Simulation summary

[PBEsol+D3(BJ)] ordered Mg0.25Zn0.75Se0.75Te0.25 in Amm2, No. 38, +3% isotropic strain within the (001) plane: computed smallest direct gap = 1.054 eV
[optB86b-vdW] Fe1 Mn2 Si1 in Pmmm, No. 47 (remark: doubtful): net magnetic moment = 0.51 μB/atom
[DFT-PBEsol] Cs2 N2 Te1 in R-3m, No. 166: static dielectric constant = 8.9
[DFT-r2SCAN] La1 O1 Pb1 in P4/nmm, No. 129: lattice constant a = 4.158 Å, lattice constant c = 8.422 Å, density = 8.259 g/cm³, mean distance to the nearest neighbour = 2.668 Å, mean distance from Pb to its 4 nearest neighbours = 3.228 Å
[DFT (LDA)] Al2 Cd1 in Fm-3m, No. 225: density of states within about 0.2 eV of the Fermi level = 0.316 states/eV per atom, mean Fermi velocity = 10.74 10⁵ m/s
[TM] CuNb2Sb3 in P-4m2, -1.5% uniaxial strain along [001]: computed band gap = 0.00 eV
[DFT-HSE06] dicobalt carbide in Pnnm, No. 58, [100] axis strained uniaxially by +2.4%: volume = 8.7 Å³/atom; vs observed: unstrained Co2C (Pnnm): volume 9.38 Å³/atom (diffraction)
[PBEsol+D3(BJ)] zinc-blende cadmium selenide in F-43m, No. 216, -1.2% isotropic strain within the (110) plane: energy relative to the unstrained cell = 1.874 meV/atom, mean in-plane stress, positive in tension = -0.918 GPa
[evGW0@r2SCAN] Al2 N4 Sc1 Y1 in P2/m, No. 10: computed smallest direct gap = 1.800 eV
[PET-OMAD-S (machine-learned potential)] Ca1 In1 Pd2 in P4/mmm, No. 123: bulk modulus = 92 GPa
[DFT (LDA)] AlB2-type zirconium diboride: density of states within about 0.2 eV of the Fermi level = 0.101 states/eV per atom
[MACE-MPA-0 (machine-learned potential)] HfAg2Zn in Fm-3m: formation energy = -0.02 eV/atom
[DFT-HSE06] La1 Ni1 Sn1 in P4/nmm, No. 129: density of states within about 0.2 eV of the Fermi level = 0.473 states/eV per atom
[DFT-PBEsol] Br6 Rb3 Y1 in R-3, No. 148: volume = 40.1 Å³/atom
[SCAN+rVV10] Ag1 In1 S3 Zn1 in Cm, No. 8: computed band gap = 0.82 eV
[PBEsol+D3] ordered Cd0.5Zn0.5Se0.5Te0.5 in R3m, No. 160: computed band gap = 0.58 eV
[DFT-r2SCAN] MgSnCl6 in R-3: hole mass (harmonic mean over directions) = 1.096 m_e
[DFT-HSE06] Ag5 Ba1 in F-43m, No. 216: computed band gap = 0.00 eV
[rVV10] orthorhombic Sb2Se3 in Pnma, -1% biaxial strain in the (010) plane (remark: without LO-TO splitting): highest zone-center phonon frequency = 204 cm-1; vs observed: Sb2Se3 (Pnma): highest zone-centre phonon 213 cm⁻¹ (at 300 K, by Raman spectroscopy, on a single crystal)
[SevenNet-l3i5 (machine-learned potential)] antiperovskite Sr3PbO in Pm-3m (remark: without LO-TO splitting): highest zone-center phonon frequency = 222 cm-1
[DFT-r2SCAN] antiperovskite Sc3InN: formation energy = -1.29 eV/atom
[AM05] Co2 In3 Ni1 in P4/mmm, No. 123: formation energy = 0.06 eV/atom
[HISS] Na2MnSnCl6 in R3: net magnetic moment = 0.50 μB/atom
[DFT-HSE06] As3 B4 In2 Sb3 in P3m1, No. 156: formation energy = 0.22 eV/atom